MACE-MPA-0 (machine-learned potential) run on cubic Cd2 O6 Sb1 Sc1 in Fm3̄m, #225 finished: volume = 13.0 Å³ per atom
BLYP run on Pt1 S1 Se1, sheet, +3% biaxial strain in its plane finished: ionization potential = 5.66 eV
DFT-LDA run on MoGeO4 in Cmmm finished: formation energy = -2.14 eV per atom
PBE+D3(BJ) run on β-bismuth monoiodide finished: calculated smallest direct gap = 0.534 eV [lab value: band gap 0.12 eV (at 316 K, by angle-resolved photoemission, on a single crystal)]
MACE-MPA-0 (machine-learned potential) run on orthorhombic Al2 Ga2 N3 P1 in Amm2, #38, Amm2 order finished: energy relative to the Fmm2 order = 25.62 meV/atom
GGA-PBEsol run on HfWCN in P3m1, +1.5% uniaxial strain along [0001] finished: volume = 11.1 Å³ per atom
GGA-PBE run on Mo1 Se6 Ta1 Zr1, sheet finished: work function = 4.99 eV
DFT-LDA run on hexagonal Ce1 Cu9 Mg2 in P6₃/mmc, #194 finished: lattice constant a = 4.910 Å, lattice constant c = 15.77 Å, density = 7.674 g/cm³, mean distance to the nearest neighbour = 2.517 Å [lab value: a = 5.05, c = 16.29 Å (hexagonal, ordered CeNi3-derived, 300 K, powder x-ray diffraction)]
GGA-PBEsol run on platinum disulfide (PtS₂), sheet finished: mean in-plane Young's modulus of the sheet = 81.51 N/m
DFT-LDA run on orthorhombic ordered MgS₀.₆Se₀.₂Te₀.₂ in Imm2, #44 finished: volume = 25.0 Å³ per atom
GGA-PBE run on CrGa2B2 in Imm2 finished: lattice constant a = 3.161 Å, lattice constant b = 6.962 Å, lattice constant c = 5.397 Å, density = 5.958 g/cm³, mean distance to the nearest neighbour = 1.973 Å
Tersoff (force field) run on GeSi4 in R3m, -0.75% biaxial strain in the (0001) plane finished: volume = 20.3 Å³ per atom
GGA-PBE run on orthorhombic In3 Pd5 in Pbam, #55, +0.5% biaxial strain in the (010) plane finished: lattice constant a = 5.778 Å, lattice constant b = 11.27 Å, lattice constant c = 4.266 Å, density = 10.48 g/cm³, mean distance to the nearest neighbour = 2.769 Å, shortest distance from Pd to its first shell of neighbours = 2.727 Å [lab value: In3 Pd5 (Pbam): a = 5.6, b = 11.02, c = 4.239 Å (diffraction, on the paper's own axes)]
GGA-PBEsol run on NbV in Cmmm, +2.4% biaxial strain in the (010) plane finished: density of states within about 0.2 eV of the Fermi level = 1.691 states/eV per atom, mean Fermi velocity = 3.902 10⁵ m/s, mean in-plane stress, positive in tension = 3.962 GPa
SevenNet-l3i5 (machine-learned potential) run on hexagonal Ge2 Pd6 Si1 in P6̄, #174 finished: volume = 15.3 Å³ per atom
SevenNet-0 (machine-learned potential) run on orthorhombic Mn1 Ta1 Zr1 in Imma, #74 (remark: doubtful: it relaxed to a cell whose proportions differ from the given one's by over 8%; without LO-TO splitting) finished: highest zone-center phonon frequency = 226 cm⁻¹
GGA-PBE run on orthorhombic Hf1 Nb1 Si2 in Cmmm, #65 finished: density of states within about 0.2 eV of the Fermi level = 0.541 states/eV per atom
r2SCAN+SOC run on CsCl-type InLa finished: calculated band gap = 0.00 eV
GGA-PBEsol run on CuIn2 in Amm2, at 2 GPa finished: lattice constant a = 4.178 Å, lattice constant b = 3.038 Å, lattice constant c = 19.62 Å, density = 7.818 g/cm³, mean distance to the nearest neighbour = 2.720 Å, shortest distance from In to its first shell of neighbours = 2.589 Å
r2SCAN meta-GGA run on rhombohedral Co7 Mo3 Nb3 in R3m, #160 finished: volume = 12.9 Å³ per atom
DFT-LDA run on S8 Sn3 Zr1, sheet, -0.75% uniaxial strain in its plane, at right angles to a shortest lattice vector finished: ionization potential = 6.80 eV
DFT-LDA run on orthorhombic ordered Sr₀.₅Ca₀.₅HfO₃ in Imm2, #44 finished: calculated smallest direct gap = 4.054 eV
revPBE+D3(BJ) run on cubic Ag1 Mg1 Sn1 Zn1 in F4̄3m, #216 finished: density of states within about 0.2 eV of the Fermi level = 0.455 states/eV per atom, mean Fermi velocity = 10.45 10⁵ m/s
r2SCAN meta-GGA run on rhombohedral Ba1 Fe2 O6 Ti1 in R3, #146, +2% uniaxial strain along [0001] (remark: doubtful) finished: mean electron effective mass = 4.67 electron masses